Calculated properties

When a neutral vacancy on the ruthenium sublattice (site 1 of 3) in hexagonal intermetallic Ru5Pt (No. 187) (biaxially strained by +1.5% in the (0001) plane, cell of 24 atoms) is calculated with PBE, the average outward displacement of the defect's nearest neighbors is -0.029 Å and the maximum host-atom displacement is 0.076 Å.
We ran optB88-vdW on alpha-tungsten and found that its volume is 16.2 Å^3/atom. Measurements on it find a volume of 15.85 Å³/atom (diffraction).
We ran PBEsol+D3(BJ) on a neutral vacancy on the indium sublattice in orthorhombic indium gallium phosphide In2Ga5P7 (No. 44) (28-atom host supercell, chemical potentials taken from the elemental phases) (remark: doubtful: it includes the strain energy of another functional's geometry) and found that its E_f is 4.25 eV.
We ran r2SCAN on a neutral vacancy on the oxygen sublattice (next to 2 Ti) in orthorhombic lead titanium tin oxide Pb3Ti2SnO9 (No. 35) (30-atom host supercell, chemical potentials taken from the elemental phases) (remark: doubtful: it includes the strain energy of another functional's geometry) and found that its E_f is 5.28 eV.
We ran LDA on a neutral boron interstitial in post-perovskite calcium iridate (30-atom host supercell, chemical potentials taken from the elemental phases) (remark: doubtful: it includes the strain energy of another functional's geometry) and found that its E_f is -1.16 eV.
We ran PBE on the (110) cubic cesium rubidium platinum chloride CsRbPtCl6 surface (No. 216) (3.7 Å slab) and found that its nearest-neighbor distance averaged over all atoms is 2.589 Å, its film thickness measured between the outermost atomic centers is 3.325 Å and its shortest interatomic distance d_min is 2.353 Å.
We ran PBE on trigonal tantalum hemicarbide (No. 162) and found that its second-order elastic constant C33 is 481.3 GPa and its second-order elastic constant C44 is 150.8 GPa.
When the (001) cubic nickel hydride surface (No. 225) (11.0 Å slab) is calculated with MACE-MPA-0 (machine-learned potential), the surface energy γ is 2.56 J/m2.